Computed values

1. α-cristobalite SiO₂(001) [P4₁2₁2], t_film = 8.8 Å: DFT-PBE EA 4.40 eV [experiment: SiO2 (amorphous): electron affinity 0.9 eV (300 K, approximate)]
2. In3Ga5Sb8 [Pm], Au substituting for Ga (site 4 of 5), 1 in 10: DFT (r2SCAN) calculated E_gap (HOMO-LUMO) 0.000 eV
3. Al₂B₂P₃N [P-6m2]: DFT (r2SCAN) effective mass of electrons 0.30 m_0
4. Rh₅Ir(100) [C2/m], t_film = 19.9 Å: DFT-PBE surface energy 2.06 J/m^2
5. Sc₂CaCO₂ [I4/mmm], neutral point defect Vac_Ca, supercell size: 30 atoms, reference: pure elements: SevenNet-l3i5 (machine-learned potential) E_form 2.84 eV
6. Al₃GaAs₄ [P1], point defect Mg_Ga, 1/4 substitution: DFT-PBEsol energy of substitution 0.55 eV
7. AlScN₂(11-20) [R3m], t_film = 8.1 Å: DFT (LDA) ionization potential 4.47 eV
8. Co2FeAl [Fm-3m], Ga substituting for Fe, 1 in 8: PET-OMat-S (machine-learned potential) energy of substitution -0.17 eV
9. CuAu-type PtNi: WC N(E) within ~0.2 eV of E_F 1.480 states/eV per atom, average Fermi velocity 3.296 10⁵ m/s, spin polarization ratio near the Fermi energy -50.15 %, largest single-site spin moment (m_max) 0.703 μB [experiment: Ni0.5Pt0.5 (alloy, Fm-3m): ordered moment 0.28 μB (for Ni, magnetic diffuse neutron scattering)]
10. SnSiO₄ [Cmmm], point defect P_O (3-fold site), 1/16 substitution: DFT-PBE (remark: doubtful) energy of substitution 5.35 eV
11. HfZrS2TeSe [Pm], Sb substituting for S (site 4 of 4), 1 in 8: optB88-vdW calculated E_gap (HOMO-LUMO) 0.000 eV
12. AlRu₂Ti(110) [P4/mmm], t_film = 4.3 Å: DFT-PBE (remark: doubtful) N(E) within ~0.2 eV of E_F 1.243 states/eV per atom